DFT results

ordered Hf0.5Ti0.5O2 (R-3m, rhombohedral) was studied in WC, where its calculated min. direct gap equals 1.789 eV. Within DFT (PBEsol), CaBrCl (P2/m, monoclinic) is found to have a calculated min. direct gap of 4.718 eV. Within vdW-DF-cx, K2CaC2O6 (R-3m) is found to have a calculated min. direct gap of 4.548 eV. ZrS2 (P42/nmc) was studied in HSE06@PBE, where its calculated min. direct gap equals 1.980 eV. Measurements on Bi2S3 (Pnma) find a smallest direct gap of 1.7 eV (electrodeposited film). Bi2S3 (R-3m, rhombohedral) was studied in PBE0@PBE, where its calculated min. direct gap equals 1.622 eV. GeSb2S4 (R3m, rhombohedral) was studied in GW (G0W0@PBEsol) (remark: doubtful: the step to a band edge, which was taken from another method's bands, may not hold here), where its calculated min. direct gap equals 0.288 eV. Within rSCAN, YSc2InN4 (Pmm2) is found to have a calculated min. direct gap of 1.155 eV. Within HSE06@PBE, NaBiSeTe (R3m, rhombohedral) is found to have a calculated min. direct gap of 1.902 eV. As measured, AlN (F-43m) has a smallest direct gap of 5.93 eV (film, spectroscopic ellipsometry). AlN (Fm-3m) was studied in DFT (PBEsol), where its calculated min. direct gap equals 5.653 eV. Within DFT (r2SCAN), a 2D slab of WAsBr is found to have a calculated min. direct gap of 0.998 eV. Within hybrid DFT (HSE06), rocksalt CsF (Fm-3m, cubic) is found to have a calculated min. direct gap of 7.502 eV. A 2D slab of ordered W0.5Mo0.5Se2 was studied in DFT (PBEsol), where its calculated min. direct gap equals 1.470 eV.